GW (G₀W₀@LDA) gives Mg2AsCl [P3m1] (+2.4% biaxial strain in the (0001) plane) a computed bandgap energy of 2.09 eV.
rev-vdW-DF2 predicts that MoTe₄V [P6̄m2] (+1.5% biaxial strain in the (0001) plane) has a computed bandgap energy of 0.00 eV.
GW (G₀W₀@PBE) gives alpha-AlLiO₂ (at 12 GPa) a computed bandgap energy of 9.83 eV.
DFT-PBEsol predicts that AsMnPt [F4̄3m] (on the lattice of MnPtSb) has a computed bandgap energy of 0.00 eV.
DFT-HSE06 gives MoS₃TeW [P3m1] a computed bandgap energy of 0.56 eV.
HSE06@PBE predicts that AlO₃Sb [P4mm] (at 0.5 GPa) has a computed bandgap energy of 2.16 eV.
LAK predicts that AlS₃V [R32] has a computed bandgap energy of 0.00 eV.
HSE06@PBE gives K2TeOF4 [Cmcm] (at 3 GPa) a computed bandgap energy of 6.44 eV.
DFT-r2SCAN predicts that HgPbS₂ [P3m1] has a computed bandgap energy of 0.95 eV.
DFT-PBEsol gives I₂O₆Zn [P2₁] (+0.75% biaxial strain in the (001) plane) a computed bandgap energy of 2.93 eV. Experiment gives unstrained I2O6Zn (P21) an optical gap of 3.9 eV (at room temperature, by optical absorption).
DFT-HSE06 predicts that a two-dimensional crystal of Bi₂GeTe₄ (-0.5% biaxial strain in its plane) has a computed bandgap energy of 0.74 eV.
PBE+D3(BJ) gives Al₄SSe₂Te [P3m1] (+0.75% biaxial strain in the (0001) plane) a computed bandgap energy of 0.85 eV.
DFT-r2SCAN gives 10H-SZn (-1.2% uniaxial strain along [0001]) a computed bandgap energy of 2.57 eV. Experiment gives unstrained SZn (phase not stated) a band gap of 3.6 eV (300 K).
DFT-PBE gives BiAlH6 [Fm-3m] a computed bandgap energy of 0.00 eV.
GW (G₀W₀@PBE) gives T2-Al₂C₂Mg a computed bandgap energy of 2.37 eV.
revPBE gives BaAl2PbO6 [P4/mmm] a computed bandgap energy of 0.00 eV.